Calculated properties

PET-OMat-S (machine-learned potential) run on Hf₂O₈SnV (space group Cmm2) finished: volume per atom = 12 Å^3/atom
optB88-vdW run on Au₉HfTi₂ (space group P-3m1) finished: magnetic moment per atom = 0.3 μB per atom
DFT (LDA) run on epsilon-InSe, under uniaxial strain of +2.4% in the [0001] direction finished: lowest zone-centre optic mode frequency (negative when imaginary) = 13.75 cm⁻¹
TASK run on 2H-MoTe₂ (space group P6₃/mmc), under uniaxial strain of -1% in the [1-100] direction finished: calculated smallest valence-to-conduction band gap at the same k-point = 1.168 eV; vs measured: unstrained MoTe2 (P63/mmc): smallest direct gap 1.06 eV (spectroscopic ellipsometry)